{"formula": "ordered BaCuP0.5As0.5", "sg": "Amm2", "xc": "GGA-PBEsol", "atomic volume [Å³ per atom]": 23.6}
{"formula": "CdBiAsO5", "sg": "P-1", "xc": "GGA-PBEsol", "atomic volume [Å³ per atom]": 14.5}
{"formula": "B2 ScIr", "sg": "Pm-3m", "xc": "PET-OMAD-S (machine-learned potential)", "atomic volume [Å³ per atom]": 16.2, "experiment": "volume 16.48 Å³/atom (diffraction)"}
{"formula": "MgIn2Y3Zn3", "sg": "Amm2", "xc": "GGA-PBEsol", "atomic volume [Å³ per atom]": 21.5}
{"formula": "YRhTe", "sg": "F-43m", "xc": "r2SCAN meta-GGA", "atomic volume [Å³ per atom]": 22.9}
{"formula": "Be6Hg2Mg3ZnTe12", "sg": "Cm", "xc": "GGA-PBEsol", "atomic volume [Å³ per atom]": 27.1}
{"formula": "Hf2Zr2S5O", "sg": "Cm", "xc": "r2SCAN meta-GGA", "atomic volume [Å³ per atom]": 18.8}
{"formula": "SnO2", "sg": "P6322", "xc": "HSE06 hybrid DFT", "atomic volume [Å³ per atom]": 24.8, "experiment": "SnO2 (P42/mnm): volume 11.92 Å³/atom (diffraction)"}
{"formula": "HfPdCuSi2", "sg": "I-4m2", "xc": "r2SCAN meta-GGA", "atomic volume [Å³ per atom]": 14.8}
{"formula": "ScTe", "sg": "P63/mmc", "xc": "r2SCAN meta-GGA", "atomic volume [Å³ per atom]": 25.4, "experiment": "volume 24.71 Å³/atom (293 K, diffraction)"}
{"formula": "ZrRuIr2", "sg": "P4/mmm", "xc": "r2SCAN meta-GGA", "atomic volume [Å³ per atom]": 15.4}
{"formula": "Sr5AgZn4", "sg": "P4/mmm", "xc": "GGA-PBEsol", "atomic volume [Å³ per atom]": 28.0}
{"formula": "V4ZnAlC2", "sg": "Amm2", "xc": "MACE-MPA-0 (machine-learned potential)", "atomic volume [Å³ per atom]": 12.2}
{"formula": "Li4OBrCl", "sg": "Cmcm", "xc": "DFT-LDA", "atomic volume [Å³ per atom]": 13.1}
{"formula": "ScSbSe2Te", "sg": "Cm", "xc": "r2SCAN+D3(BJ)", "atomic volume [Å³ per atom]": 27.5}
{"formula": "ordered Zr1.5Ti0.5CoNiGe2", "sg": "Pm", "xc": "PET-OMat-S (machine-learned potential)", "atomic volume [Å³ per atom]": 15.3}